First-principles data

Within PBEsol, Ta2AlC MAX phase (P63/mmc) is found to have a bulk modulus B_0 of 207 GPa. Measurements on it find a bulk modulus of 251 GPa (by compression in a diamond-anvil cell). PtSn (Pm-3m) was studied in AM05, where its bulk modulus B_0 equals 142 GPa. Within r²SCAN, CaScSb2 (I4/mmm) is found to have a bulk modulus B_0 of 36 GPa. BeHg3S4 (P-43m) was studied in PBEsol, where its bulk modulus B_0 equals 68 GPa.